Calculated properties

We ran DFT (PBE) on 8H-SiC (space group P63mc) (-0.8% biaxial strain in the (0001) plane) and found that its lattice constant a is 3.075 Å, its c-axis lattice parameter is 20.31 Å, its crystal density is 3.202 g cm⁻³, its mean nearest-neighbor separation is 1.887 Å, its d_min(Si–first shell) is 1.886 Å and its distance from Si to its farthest first-shell neighbor is 1.904 Å. Measurements on unstrained SiC (4H, P63mc) find a density of 3.21 g/cm³. Measurements on unstrained SiC (8H, P63mc) find a = 3.079, c = 20.147 Å (300 K).
When trigonal Zn₂SSe (space group #156) (+2.4% equibiaxial strain in (0001)) is calculated with DFT (PBEsol), the lattice constant a is 3.979 Å, the c-axis lattice parameter is 18.80 Å, the crystal density is 4.672 g cm⁻³, the mean nearest-neighbor separation is 2.376 Å, the d_min(Zn–first shell) is 2.323 Å and the distance from Zn to its farthest first-shell neighbor is 2.454 Å.
When trigonal GeSi₅ (space group #156) is calculated with DFT (PBEsol), the lattice constant a is 3.868 Å, the c-axis lattice parameter is 9.468 Å, the crystal density is 2.884 g cm⁻³, the mean nearest-neighbor separation is 2.358 Å, the d_min(Ge–first shell) is 2.379 Å and the distance from Ge to its farthest first-shell neighbor is 2.400 Å.
We ran rVV10 on ZnAl2P2I2 (space group R3m) (at 2 GPa) and found that its lattice constant a is 3.911 Å, its c-axis lattice parameter is 82.01 Å, its crystal density is 3.990 g cm⁻³, its mean nearest-neighbor separation is 2.540 Å, its d_min(Al–first shell) is 2.327 Å and its distance from Al to its farthest first-shell neighbor is 2.954 Å.
When PbAl2ZrO6 (space group P4/mmm) (at 12 GPa) is calculated with DFT (PBEsol), the lattice constant a is 3.633 Å, the c-axis lattice parameter is 7.329 Å, the crystal density is 7.696 g cm⁻³, the mean nearest-neighbor separation is 1.958 Å, the d_min(Pb–first shell) is 2.569 Å and the distance from Pb to its farthest first-shell neighbor is 2.767 Å.
When orthorhombic WTa₃N₄ (space group #44) (+2% equibiaxial strain in (010)) is calculated with DFT (r2SCAN), the lattice constant a is 2.989 Å, the unit-cell edge length b is 11.41 Å, the c-axis lattice parameter is 5.159 Å, the crystal density is 14.78 g cm⁻³, the mean nearest-neighbor separation is 2.230 Å and the d_min(Ta–first shell) is 2.224 Å.
When rhombohedral Ni₄Pd₃ (space group #166) (ferromagnetic) is calculated with DFT (PBEsol), the lattice constant a is 2.625 Å, the c-axis lattice parameter is 43.62 Å, the crystal density is 10.60 g cm⁻³ and the mean nearest-neighbor separation is 2.489 Å.
When hexagonal CrEuSi₃ (space group #186) is calculated with PBE+U, the lattice constant a is 6.010 Å and the c-axis lattice parameter is 5.544 Å.
We ran DFT (PBE) on B2 CoSi (+2.4% equibiaxial strain in (111)) and found that its lattice constant a is 2.809 Å, its crystal density is 6.530 g cm⁻³, its mean nearest-neighbor separation is 2.358 Å, its d_min(Si–first shell) is 2.358 Å, its distance from Si to its farthest first-shell neighbor is 2.457 Å and its perpendicular strain ε⊥ along the (111) normal is -2.228 %. As measured, unstrained CoSi (P213) has a density of 6.56 g/cm³ (300 K).
We ran DFT (PBEsol) on trigonal Al₂Co (space group #164) (pressure: 4 GPa) and found that its lattice constant a is 2.723 Å, its c-axis lattice parameter is 6.014 Å, its crystal density is 4.854 g cm⁻³ and its mean nearest-neighbor separation is 2.412 Å.
We ran DFT (PBEsol) on ZrNF (space group F-43m) and found that its lattice constant a is 5.153 Å, its crystal density is 6.029 g cm⁻³ and its mean nearest-neighbor separation is 2.231 Å.
We ran PBE+U on Rb3GdCl6 (space group Fm-3m) and found that its lattice constant a is 11.57 Å.
We ran rev-vdW-DF2 on orthorhombic MoWO₆ (space group #26) (+0.5% equibiaxial strain in (001)) and found that its lattice constant a is 3.758 Å, its unit-cell edge length b is 3.861 Å, its c-axis lattice parameter is 14.06 Å, its crystal density is 6.115 g cm⁻³, its mean nearest-neighbor separation is 1.789 Å and its d_min(O–first shell) is 1.678 Å.
We ran DFT (PBEsol) on rhombohedral ZnK₄P₂ (space group #166) (+1% equibiaxial strain in (0001)) and found that its lattice constant a is 5.633 Å, its c-axis lattice parameter is 25.83 Å, its crystal density is 1.991 g cm⁻³, its mean nearest-neighbor separation is 2.814 Å, its d_min(K–first shell) is 3.196 Å and its distance from K to its farthest first-shell neighbor is 3.912 Å. Experimentally, unstrained ZnK4P2 (R-3m) has a = 5.664 Å (single crystal, single-crystal X-ray diffraction).
When tetragonal AlInP₂ (space group #115) is calculated with DFT (r2SCAN), the lattice constant a is 4.014 Å, the c-axis lattice parameter is 11.39 Å, the crystal density is 3.687 g cm⁻³ and the mean nearest-neighbor separation is 2.441 Å.
When monoclinic Ti₆Hf₂CN₃ (space group #12) is calculated with DFT (r2SCAN), the lattice constant a is 10.14 Å, the unit-cell edge length b is 6.226 Å, the c-axis lattice parameter is 5.061 Å, the crystal density is 7.264 g cm⁻³, the mean nearest-neighbor separation is 2.114 Å and the cell angle beta (conventional cell) is 92.20 deg.
When rock-salt AgCl is calculated with DFT-LDA, the lattice constant a is 5.355 Å, the crystal density is 6.200 g cm⁻³ and the mean nearest-neighbor separation is 2.677 Å. In experiments on it, a = 5.55 Å and the density is 5.56 g/cm³ (face centered cubic).
We ran DFT-LDA on tetragonal TiNbPb₂O₆ (space group #123) and found that its lattice constant a is 3.955 Å, its c-axis lattice parameter is 7.902 Å, its crystal density is 8.749 g cm⁻³, its mean nearest-neighbor separation is 2.113 Å, its d_min(Ti–first shell) is 1.954 Å and its distance from Ti to its farthest first-shell neighbor is 1.977 Å.
When tetragonal NiPd₂Ge₂Si (space group #115) is calculated with DFT (PBEsol), the lattice constant a is 3.346 Å, the c-axis lattice parameter is 7.745 Å, the crystal density is 8.519 g cm⁻³, the mean nearest-neighbor separation is 2.491 Å, the d_min(Ge–first shell) is 2.554 Å and the distance from Ge to its farthest first-shell neighbor is 2.966 Å.
We ran DFT (PBEsol) on hexagonal Mo₆WC₇ (space group #187) (pressure: 2 GPa) and found that its lattice constant a is 2.885 Å, its c-axis lattice parameter is 19.63 Å, its crystal density is 9.901 g cm⁻³, its mean nearest-neighbor separation is 2.177 Å, its d_min(C–first shell) is 2.175 Å and its distance from C to its farthest first-shell neighbor is 2.182 Å.
We ran DFT (PBEsol) on monoclinic Co₃Fe₅ (space group #12) (-2.4% equibiaxial strain in (001)) and found that its lattice constant a is 4.740 Å, its unit-cell edge length b is 7.720 Å, its c-axis lattice parameter is 4.731 Å, its crystal density is 8.894 g cm⁻³, its mean nearest-neighbor separation is 2.367 Å and its d_min(Fe–first shell) is 2.370 Å.
We ran DFT (r2SCAN) on monoclinic MoW₃GeSi₇ (space group #6) (-1% equibiaxial strain in (010)) and found that its lattice constant a is 4.493 Å, its unit-cell edge length b is 4.579 Å, its c-axis lattice parameter is 7.810 Å, its crystal density is 9.473 g cm⁻³, its mean nearest-neighbor separation is 2.564 Å and its d_min(Ge–first shell) is 2.594 Å.
We ran DFT (PBEsol) on monoclinic Ni₃CoGe₂Si₂ (space group #6) (+1.5% equibiaxial strain in (001)) and found that its lattice constant a is 5.371 Å, its unit-cell edge length b is 3.308 Å, its c-axis lattice parameter is 5.639 Å, its crystal density is 7.234 g cm⁻³, its mean nearest-neighbor separation is 2.298 Å and its d_min(Co–first shell) is 2.239 Å.
When cubic BiTl (space group #221) (pressure: 1.5 GPa) is calculated with DFT (PBEsol), the lattice constant a is 3.846 Å, the crystal density is 12.06 g cm⁻³, the mean nearest-neighbor separation is 3.331 Å, the d_min(Bi–first shell) is 3.331 Å, the distance from Bi to its farthest first-shell neighbor is 3.331 Å and the ΔV/V is -2.945 %. In the lab, BiTl (CsCl type, Pm-3m) at ambient pressure shows a = 3.98 Å.